Q: What does MACE-MPA-0 (machine-learned potential) give for cubic perovskite NbSrO₃ in Pm3̄m, no. 221 (-1% biaxial strain in the (001) plane)?
A: The E(ε) − E(0) is 3.318 meV per atom and the direction-averaged in-plane stress σip (positive for tension) is -4.027 GPa.

Q: What does GW (G₀W₀@HSE06) give for nitrogen in R3̄c, no. 167 (remark: doubtful: the pseudopotential, basis or grid may have caused an error)?
A: The calculated minimum direct band gap is 14.16 eV.
Experiment gives N2 (Pa-3) an optical gap of 8.5 eV (film, 6 K, VUV absorption).

Q: What does r2SCAN give for TiHf₂SiO₈ in P2/m, no. 10 (remark: doubtful)?
A: The CBM effective mass is 1.39 m_0.

Q: What does DD-PBE0 give for ordered Sr₀.₂₅Ca₀.₇₅S in Cmmm, no. 65?
A: The calculated energy band gap is 3.74 eV.

Task: estimate the PBEsol result for Chevrel-phase Mo₆US₈.
Answer: E_form -0.90 eV/atom

Q: What does PET-OMat-S (machine-learned potential) give for HfV2In in P4/mmm (remark: not the ground state; without LO-TO splitting)?
A: The highest-frequency Γ mode without LO–TO splitting is 279 cm-1.

Q: What does MACE-MPA-0 (machine-learned potential) give for Au₃KS₂ in R3̄m, no. 166?
A: The E_form is -0.17 eV/atom.

Q: What does rVV10 give for C₁₈H₁₀Cl₂N₂ in P2₁/c, no. 14 (remark: doubtful)?
A: The CBM effective mass is 3.60 m_0.

Q: What does HSE06 give for CoCu4Ag4 in I4/mmm (remark: not the ground state)?
A: The volume per atom is 14.8 Å3/atom.

Task: estimate the PBEsol result for MnScCsI₆ in P312, no. 149 (+1.5% biaxial strain in the (0001) plane).
Answer: lattice parameter a 7.427 Å, lattice parameter c 8.572 Å, density ρ 4.032 g/cc, mean distance to the closest neighbouring atom 2.968 Å, shortest Mn–neighbor distance in the first coordination shell 2.861 Å and longest Mn–neighbour distance in the first coordination sphere 2.861 Å

Q: What does r²SCAN+D3(BJ) give for ordered Bi₂Se₁.₅Te₁.₅ in R3m, no. 160 (+1.6% uniaxial strain along [11-20])?
A: The volume per atom is 32.0 Å3/atom.

Q: What does r2SCAN give for MgHg2Zn2Te5 in R3m (R3m order with 29% unlike pairs)?
A: The E_form is -0.49 eV/atom.